Formula; Symmetry; Functional; Result; experimental value
LaAl2Ge2; P-3m1, No. 164; DFT (r2SCAN); cell volume per atom 22.5 Å³ per atom; volume 22.43 Å³/atom (diffraction)
Na2ZnSiS4; I-4, No. 82; hybrid DFT (HSE06); theoretical VBM–CBM gap 4.36 eV; -
CsAgZrSe3; Cmcm; DFT-PBE; formation energy per atom -1.07 eV atom⁻¹; -
Zr5Ge2Te4; R-3m, No. 166; DFT-PBE; cell volume per atom 24.8 Å³ per atom; -
LuYCl6; P21/c, No. 14; r2SCAN+rVV10; formation energy per atom -2.63 eV atom⁻¹; -
Tl2GeTeO6; R3, No. 146; DFT (r2SCAN); cell volume per atom 17.5 Å³ per atom; -
K2Al2As2O7; Cm, No. 8; r2SCAN+rVV10; cell volume per atom 16.4 Å³ per atom; -
RbTiCl3; Cm, No. 8; r2SCAN+rVV10; cell volume per atom 25.5 Å³ per atom; -
Ti2Hg4O; P-3m1, No. 164; DFT (r2SCAN); "ρ 12.00 g/cm3; cohesive energy 2.75 eV atom⁻¹; density of states at the Fermi level 0.496 per eV per atom"; -
orthorhombic perovskite EuVO3; -; DFT (r2SCAN); "ρ 7.34 g/cm3; formation energy ΔEcp relative to the most competing phases -49 meV/atom; cohesive energy 6.17 eV atom⁻¹; density of states at the Fermi level 0.81 per eV per atom"; -
Cs3Bi7; R3, No. 146; DFT-PBE; formation energy per atom -0.22 eV atom⁻¹; -
RbSiH3; P21/m; hybrid DFT (HSE06); theoretical minimum vertical gap between the valence and conduction bands 3.01 eV; -
BaSi(BO3)2; R-3, No. 148; DFT (r2SCAN); magnetic moment 0.00 μB/atom; -
LiLaTl; P-62m, No. 189; DFT (r2SCAN); cell volume per atom 27.7 Å³ per atom; -
CsLuS2; R-3m; r2SCANh; theoretical VBM–CBM gap 3.02 eV; -
Fe2MoO4; I41/a, No. 88; r2SCAN+U; "maximum atomic magnetic moment μ_max 3.44 μ_B; μ0M 0.86 T; E(lowest non-FM order) − E(FM) -98 meV per magnetic atom"; Fe2MoO4 (inverse spinel, Fd-3m): saturation moment per atom 0.0257 μB (0 K)